Formula & Space group & System & measured & Functional & Remark & Result \\
\hline
Ag2Br4Zn & I-4 & - & - & r2SCAN+SOC & - & volume per atom 29 Å3/atom \\
Pt & Fm-3m & - & volume = 15.08 Å³/atom (diffraction) & MS-B86bl & - & volume per atom 15 Å3/atom \\
MnO6Pd2Pt & Cmmm & +1.5% equibiaxial strain in (001), other strain components zero & - & r²SCAN & without LO-TO splitting & ω_max(Γ) 682 cm^-1 \\
γ-CuTi-type AgTi & - & - & - & PBEsol & doubtful & Fermi velocity averaged over the Fermi surface 3.742 10⁵ m/s \\
K2LiNaSSe & Pmm2 & - & - & PET-MAD-S 1.6+D3(BJ) (machine-learned potential) & - & volume per atom 24 Å3/atom \\
zinc-blende CdO & - & - & - & PBEsol & - & average lattice thermal conductivity at 300 K 14.65 W/mK; κl,avg (300 K, no isotope scattering) 15.17 W/mK \\
CdMn3N & Pm-3m & - & - & MS2 & not the ground state & volume per atom 13 Å3/atom \\
BiPSc2 & P63/mmc & at 1 GPa & - & PBEsol & - & lowest optical phonon frequency at Γ (imaginary shown as negative) 52.59 cm^-1 \\
Mn6N & P-31m & biaxial ε∥ = +0.8%, (0001) plane & - & r²SCAN & without LO-TO splitting & ω_max(Γ) 662 cm^-1 \\
Be3Zn2SeTe4 & R3m & -2.25% uniaxial strain along [11-20], other dimensions held & - & PET-MAD-S 1.6 (machine-learned potential) & - & energy relative to the unstrained structure 3.919 meV per atom; axial stress under uniaxial loading (tensile positive) -2.420 GPa \\
Sc2Ga3AlN6 & Cmmm & - & - & PBEsol & doubtful & mean electronic dielectric constant ε∞ 8.977; directionally averaged long-wavelength refractive index 2.996 \\
B2Cr2In & Cmmm & - & - & HSE06 & - & average DOS within approximately ±0.4 eV of the Fermi level 0.497 states/eV per atom; G_VRH 90.03 GPa; VRH Young's modulus 236.2 GPa; highest Gamma-point phonon wavenumber of the calculated cell 888.7 cm^-1; VRH Poisson's ratio 0.312; speed of sound (longitudinal, polycrystalline) 6.585 km/s \\
Mn3Nb2Ti & P4/mmm & - & - & r²SCAN & - & lattice parameter along the a axis 3.029 Å; cell parameter along the c axis 9.058 Å; calculated density 7.962 g/cm³; mean nearest-neighbour (NN) spacing 2.614 Å \\
CdPb2S2Se & P-3m1 & - & - & DSH+SOC & - & computed band-gap energy 0.9 eV \\
Zr4N4At3Br & Fmm2 & - & - & rVV10 & - & ΔHf -1.5 eV/atom \\
3R-S2Ta & R3m & +2% equibiaxial strain in (0001), other strain components zero & - & HSEsol & - & average DOS within approximately ±0.2 eV of the Fermi level 0.654 states/eV per atom; Fermi velocity averaged over the Fermi surface 3.130 10⁵ m/s \\
NiPtF6 & R-3 & - & - & HSE06 & - & lowest optical phonon frequency at Γ (imaginary shown as negative) 136.1 cm^-1 \\
AgInSn & I4mm & - & - & r2SCAN+SOC & - & ΔHf 0.1 eV/atom \\
HKSe & R3m & - & - & r²SCAN & - & elastic constant C13 9.25 GPa; elastic constant C33 18.08 GPa; elastic constant C44 10.43 GPa; VRH Poisson's ratio 0.316; speed of sound (longitudinal, polycrystalline) 2.946 km/s; isotropic aggregate VS 1.528 km/s \\
Al2Se2Te & I41md & -1.5% uniaxial strain along [100] & - & r²SCAN & - & static dielectric constant 8 \\
Nb3Co2Ga3 & P-62m & - & - & PBEsol & without LO-TO splitting & ω_max(Γ) 235 cm^-1 \\
rock-salt NSc & Fm-3m & - & a = 4.498 Å (powder X-ray diffraction), density = 4.21 g/cm³ (B1) & r²SCAN & - & lattice parameter along the a axis 4.498 Å; calculated density 4.303 g/cm³; mean nearest-neighbour (NN) spacing 2.249 Å; average distance between N and its 6 nearest neighbours 2.249 Å \\
AgCu2S4Sb & I-42m & - & - & PBEsol & - & G_VRH 22.24 GPa; VRH Young's modulus 60.72 GPa; elastic constant C11 93.68 GPa; elastic constant C12 67.60 GPa; elastic constant C13 65.33 GPa; elastic constant C33 92.19 GPa \\
PdAgO2 & P2/m & - & - & Hartree-Fock & - & volume per atom 14 Å3/atom \\
Mg3Sc4Cu & P4/mmm & - & - & SOGGA11 & - & average DOS within approximately ±0.2 eV of the Fermi level 1.107 states/eV per atom \\
Ba4SSr2Te5 & Cm & - & - & LDA & doubtful: it includes the strain energy of another functional's geometry & ΔHf -1.9 eV/atom \\
Ag5Sn & P-62m & - & - & PET-OMAD-S (machine-learned potential) & - & elastic constant C44 23.53 GPa; VRH Poisson's ratio 0.407; speed of sound (longitudinal, polycrystalline) 3.531 km/s; isotropic aggregate VS 1.395 km/s; Debye temperature from elastic wave velocities 181.2 K \\
Ag3Au & P63/mmc & - & - & PBEsol & - & ΔHf 0.0 eV/atom \\
Ag3I5In2 & C2/m & - & - & HSE06 & - & volume per atom 34 Å3/atom \\
Li2AuAs & P63/mmc & - & - & PET-OMat-S (machine-learned potential) & - & lowest optical phonon frequency at Γ (imaginary shown as negative) -44.24 cm^-1 \\
MAX-phase InNZr2 & - & +1.5% equibiaxial strain in (0001), other strain components zero & - & PET-OMat-S (machine-learned potential) & without LO-TO splitting & ω_max(Γ) 470 cm^-1 \\
Pd2ScY & Fm-3m & - & - & HSE06 & without LO-TO splitting & ω_max(Γ) 208 cm^-1 \\